DFT results

| crystal | symmetry | case | functional | remark | result | lab value |
|---|---|---|---|---|---|---|
| calcite calcium carbonate | R-3c | - | vdW-DF2 | - | calculated E_gap 4.97 eV | - |
| CInZr2 MAX phase | - | - | optB86b-vdW | - | unit-cell edge length a 3.348 Å; unit-cell parameter c 14.990 Å | a = 3.349 Å (powder, X-ray diffraction) |
| L12-ordered Fe3Pt | - | - | HSE06 | - | Fe spin moment 3.35 Bohr magnetons; Pt spin moment 0.28 Bohr magnetons | ordered moment = 2.7 μB (Cu3Au type, for Fe, 4.2 K, atomically ordered), ordered moment = 0.5 μB (Cu3Au type, for Pt, 4.2 K, atomically ordered) |
| OsSb2 | Pnnm | - | optB88-vdW | - | mean atomic volume 22.2 Å3/atom | volume = 21.24 Å³/atom (298 K, diffraction) |
| yttrium lithium fluoride | I41/a | - | r²SCAN | - | mean atomic volume 11.9 Å3/atom | volume = 11.93 Å³/atom (diffraction) |
| zircon-type holmium orthophosphate | - | - | MS2 | - | isotropic shear modulus 64.9 GPa; E (polycrystalline average) 171 GPa; Poisson's ratio of a randomly oriented polycrystal 0.315; c11 270 GPa; c12 36.4 GPa; c13 111 GPa | Young's modulus = 170 GPa (polycrystal, 98% dense), Poisson's ratio = 0.299 (polycrystal, 98% dense) |
| chalcopyrite AgFeSe2 | - | geometry optimized with r2SCAN | G0W0 from r²SCAN | - | calculated smallest direct gap 1.57 eV | - |
| O6Os2Rb | Fd-3m | - | r²SCAN+rVV10 | in its own antiferromagnetic order | magnetization M 0.00 Bohr magnetons per atom | - |